[r²SCAN] monoclinic MgWO4, biaxially strained by +1.6% in the (001) plane: energy relative to the unstrained cell = 4.405 meV/atom, mean in-plane stress, positive in tension = 3.904 GPa
[HISS] RbYIn2I6 in R3: theoretical band gap = 3.05 eV
[rVV10] triclinic ZnPSeS2 in P-1: volume = 21.5 Å³/atom
[PBEsol] thortveitite-type Sc2Ge2O7, biaxially strained by +3% in the (100) plane: energy relative to the unstrained cell = 11.71 meV/atom, mean in-plane stress, positive in tension = 4.849 GPa
[r2SCAN0] InAl3P2As2 in R3m, +2% biaxial strain in the (0001) plane, other dimensions held: theoretical smallest direct gap = 3.289 eV, energy relative to the unstrained cell = 11.04 meV/atom, mean in-plane stress, positive in tension = 3.739 GPa
[MGGAC] orthorhombic RhB in Immm: density of states within about 0.2 eV of the Fermi level = 0.415 states/eV per atom, mean Fermi velocity = 3.831 10⁵ m/s
[TASK] monoclinic SrCaCdS3 in C2/c: theoretical band gap = 3.70 eV
[r2SCAN+rVV10] monoclinic Pb2ZnO2Br2 in C2/m, constrained to the Pb2ZnO2I2 lattice: mean distance to the nearest neighbour = 2.310 Å, mean distance from the Br site to its 2 nearest neighbours = 2.883 Å
[PBEsol] wurtzite BeS, biaxially strained by +1.5% in the (11-20) plane: lowest optical phonon at the zone centre (negative if imaginary) = 157.4 cm⁻¹
[PBEsol] trigonal BaMgCu2Si2 in P-3m1: formation energy = -0.30 eV/atom
[r²SCAN] orthorhombic WMoRh2 in Cmmm: formation energy = -0.17 eV/atom
[PET-MAD-S 1.6 (machine-learned potential)] trigonal InB3N2As2 in P3m1: lowest optical phonon at the zone centre (negative if imaginary) = 46.73 cm⁻¹
[PBEsol] ScPt2 in I4/mmm: volume = 16.5 Å³/atom
[PBEsol] hexagonal SiGe in P-6m2: formation energy = 0.02 eV/atom
[PET-OMAD-S (machine-learned potential)] HgCd3S3Se in R3m: formation energy = -0.50 eV/atom
[HSE06] orthorhombic Ra2SrS3 in Immm: formation energy = -2.17 eV/atom
[LDA] trigonal PbSiTeO6 in P312: hole mass (harmonic mean over directions) = 0.648 m_e
[PET-OMAD-S+D3(BJ) (machine-learned potential)] hexagonal Ga2TeSe in P-6m2: lowest optical phonon at the zone centre (negative if imaginary) = 26.31 cm⁻¹
[EAM (force field)] monoclinic Ta5W in P2/m: volume = 17.6 Å³/atom
[PBEsol+DMFT] orthorhombic TaTi2Fe3Co3Si3 in Imm2: largest lasting moment of a d shell in the paramagnet = 0.593 μB, largest instantaneous moment of a d shell = 1.722 μB, mass enhancement of the quasiparticles = 1.942
[r2SCAN-L] rhombohedral Rb2PbSe2O8 in R-3m: hole mass (harmonic mean over directions) = 3.070 m_e
[LDA] rhombohedral BaSrIrGa in R3m: formation energy = -0.39 eV/atom
[PBEsol] triclinic CsGaGeBrCl5 in P1: theoretical band gap = 2.70 eV
[vdW-DF2] tetragonal InGaB2N4 in I-42m, biaxially strained by -0.8% in the (110) plane: volume = 9.7 Å³/atom
[PBEsol] orthorhombic HfTiGe2O8 in Cmmm: theoretical band gap = 1.42 eV
[BEEF-vdW] trigonal HfPt2S4Se2 in P-3m1 (remark: doubtful: it relaxed to a cell whose proportions differ from the given one's by over 8%): bulk modulus = 26 GPa
[PBEsol] monoclinic BaMg2Sb2 in C2/c: energy relative to the I4/mmm structure = 60.04 meV/atom
[HSE06] rhombohedral GeSb2Te4 in R3m, +2% biaxial strain parallel to (0001), zero out-of-plane strain: theoretical band gap = 0.41 eV
[r²SCAN] orthorhombic Ti5Ru in Cmmm: density of states within about 0.2 eV of the Fermi level = 1.117 states/eV per atom
[PET-MAD-S 1.6 (machine-learned potential)] Cs2CdZnF6 in Fm-3m: Poisson's ratio (Hill average) = 0.306, longitudinal speed of sound in a polycrystal = 4.401 km/s, transverse speed of sound in a polycrystal = 2.327 km/s, elastic Debye temperature = 305.4 K
[HSE06] hexagonal Al5C3N in P6_3mc, biaxially strained by +1% in the (0001) plane: theoretical band gap = 1.75 eV; vs expt.: unstrained Al5C3N (alloy, P63/mmc): band gap 2.2 eV
[r²SCAN] monoclinic Mg3Zn3S2Te3Se in Cm, under uniaxial strain of -2% in the [010] direction: lowest optical phonon at the zone centre (negative if imaginary) = 38.42 cm⁻¹, mean electronic relative permittivity = 5.606, long-wavelength refractive index (mean over directions) = 2.368